DFT results

In experiments on CdTe (F-43m) at ambient pressure, the band gap is 1.56 eV (bulk). At the PBE+D3 level, zinc-blende CdTe [F-43m] (at 1 GPa) shows a theoretical band gap of 0.8 eV.

As measured, CdS (F-43m) has a band gap of 2.42 eV (sphalerite, 298 K). According to GW (G₀W₀@PBE), zinc-blende CdS has a theoretical band gap of 1.9 eV.

Experiment gives GaAl2N3 (alloy, P63mc) a band gap of 4.87 eV (film, optical transmittance and reflectance). At the PBE0 level, GaAl2N3 [P3m1, no. 156] shows a theoretical band gap of 5.0 eV.

According to HSE06@PBE, LiYS2 [R-3m] has a theoretical band gap of 2.9 eV.

In the lab, CaSe (NaCl type, Fm-3m) at ambient pressure shows a band gap of 3.85 eV (single crystal, 2 K, indirect, X conduction band to Gamma valence band). At the GW (G₀W₀@PBE) level, rock-salt CaSe [Fm-3m] (at 3 GPa) shows a theoretical band gap of 3.4 eV.

According to PW91, Al3PSb2 [I-4m2, no. 119] has a theoretical band gap of 0.9 eV.

As measured, BaSe (Fm-3m) has a band gap of 3.6 eV. At the PBE0@PBE level, rock-salt BaSe shows a theoretical band gap of 3.4 eV.

According to HSE06@PBE, CaAl2C2 [P-3m1, no. 164] has a theoretical band gap of 1.7 eV.

According to HSE06@PBE, T2-MgAl2C2 [P-3m1, no. 164] has a theoretical band gap of 2.5 eV.

Experimentally, SrTe (Fm-3m) has a smallest direct gap of 3.6 eV (optical spectroscopy). At the GW (G₀W₀@PBE) level, rock-salt SrTe [Fm-3m, no. 225] shows a theoretical band gap of 2.8 eV.

When Ga0.75Al0.25As (alloy, F-43m) is measured, the band gap is 1.81 eV (film, 300 K, direct, reflectivity). At the PBEsol level, ordered Ga0.75Al0.25As [I-42m, no. 121] shows a theoretical band gap of 0.8 eV.

Measurements on In0.5Al0.5N (alloy, wurtzite, P63mc) find an optical gap of 2.56 eV (film, sputtered on sapphire, degenerate n-type 10^20-10^21 cm-3, Burstein-Moss shifted). At the PBE0@PBE level, ordered In0.5Al0.5N [P3m1, no. 156] shows a theoretical band gap of 2.7 eV.

Measurements on LaAg (Pm-3m) find a band gap of 0 eV (a metal, no gap). According to PBEsol, LaAg [R-3m, no. 166] has a theoretical band gap of 0.0 eV.

According to revPBE, rock-salt BaTe [Fm-3m] has a theoretical band gap of 2.4 eV.

Measurements on MgCu2 (Fd-3m) find a band gap of 0 eV (metallic, no gap). At the LDA level, C15 MgCu2 shows a theoretical band gap of 0.0 eV.

At the LDA level, NiAs-type VP shows a theoretical band gap of 0.0 eV.